DFT-r2SCAN predicts that podlesnoite (BaCa2(CO3)2F2) has a V/N of 13.2 Å^3/atom. In the lab, it shows a volume of 13.27 Å³/atom (diffraction).

r²SCAN+rVV10 predicts that PbTeI2 in P21/m has a V/N of 47.2 Å^3/atom.

DFT-r2SCAN gives Re2Os2Ir intermetallic in Cmcm a V/N of 14.2 Å^3/atom.

optB86b-vdW predicts that Lu3PtTeI2 in R3m has a V/N of 29.3 Å^3/atom.

DFT-PBEsol gives ThInPo in I4/mmm a V/N of 29.8 Å^3/atom.

DFT-r2SCAN predicts that KRaBaPt intermetallic in P3m1 has a V/N of 54.5 Å^3/atom.

DFT-r2SCAN predicts that copper aluminum telluride (CuAlTe2) in Cmmm has a V/N of 28.9 Å^3/atom.

DFT-r2SCAN gives SrV2Al20 intermetallic in Fd-3m a V/N of 16.6 Å^3/atom.